Compound & Space group & Case & Functional & Remark & Result & lab value \\
\hline
CoNi₃Cu₂Sn₂ & Fmmm & - & r2SCAN & - & maximum first-shell Ni–neighbour separation r_max 2.696 angstrom & - \\
Cu2TlAlTe4 & I-42m & - & r2SCAN & - & lowest zone-centre optic mode frequency (negative when imaginary) 44.20 cm⁻¹; mean κ_lat (T = 300 K) 5.406 W/mK; lattice thermal conductivity κ_⊥ (normal to c) at room temperature 5.771 W/mK; κ_L,c(300 K) 4.675 W/mK; isotopically pure lattice thermal conductivity κ_pure at room temperature, averaged over x, y and z 5.467 W/mK & - \\
Co₄P₄SeS₃ & R3 & - & PBEsol+U & - & CBM effective mass 2.59 m₀ & - \\
PbSnO3 & R3m & - & LDA & - & mean high-frequency relative permittivity 5.800; orientationally averaged refractive index in the long-wavelength limit 2.408; birefringence Δn (n_e − n_o) -0.035 & - \\
CdAg & P4/nmm & - & HSEsol & doubtful: the k-mesh, or the interpolation on it, may be too coarse & DOS near E_F (about ±0.2 eV) 0.221 states/eV per atom; average electron speed at the Fermi level 14.07 10⁵ m/s & - \\
Ta2Co & I4/mcm & - & vdW-DF-cx & - & DOS near E_F (about ±0.2 eV) 0.834 states/eV per atom & - \\
Cd₈S₃Se₅ & R3m & - & WC & - & calculated bandgap energy 0.6 eV & - \\
NbTiB₄ & P6/mmm & constrained to the ZrTiB₄ lattice & mBEEF & - & DOS near E_F (about ±0.2 eV) 0.276 states/eV per atom & - \\
BC8 Si & - & 3 GPa & SCC-DFTB (tight binding) & - & average volume per atom 18 A^3/atom & Si (Ia-3) at ambient pressure: volume = 18.26 Å³/atom (diffraction) \\
MnLi₅ & Cmmm & - & HSE06 & not the ground state; doubtful: it relaxed to a cell whose proportions differ from the given one's by over 8% & calculated bandgap energy 0.0 eV & - \\
ZnSn₄Se₅ & I4 & constrained to the CdSn₄Se₅ lattice & r2SCAN & doubtful: the gap is so narrow that the bands may be crossed or inverted & calculated lowest direct band-gap energy E_dir 0.596 eV & - \\
full-Heusler FeCo₂Ga & - & - & LDA & - & magnetic moment per atom 1.3 μ_B/atom & saturation moment per atom = 1.29 μB (at 4.2 or 5 K) \\
ZrTiTe4 & P2/m & - & rVV10 & - & average volume per atom 30 A^3/atom & - \\
K₂Ca₂SbBi & P4mm & - & SevenNet-0 (machine-learned potential) & - & lowest zone-centre optic mode frequency (negative when imaginary) 45.05 cm⁻¹ & - \\
VWRhPt & Pmmm & shear strain of +1.5% between the [100] and [001] directions & r2SCAN & - & lowest zone-centre optic mode frequency (negative when imaginary) 106.0 cm⁻¹ & - \\
W₂GeP & Cmm2 & - & HSE06 & - & calculated bandgap energy 0.0 eV & - \\